Computed values

Co2GaAl (Fm-3m) was studied in DFT (r2SCAN), where its average volume per atom equals 11.5 Å³/atom.
Within hybrid DFT (HSE06), CsCuS4 (P2_12_12_1, no. 19) is found to have an average volume per atom of 27.9 Å³/atom. Experiment gives CsCuS4 (P212121) a volume of 25.62 Å³/atom (diffraction).
Sr2CaZnGaAsO4 (P2_1/m, no. 11) was studied in DFT (r2SCAN), where its average volume per atom equals 15.8 Å³/atom.
Within DFT (r2SCAN), CuNbO4 (P2/c, no. 13) is found to have an average volume per atom of 10.8 Å³/atom.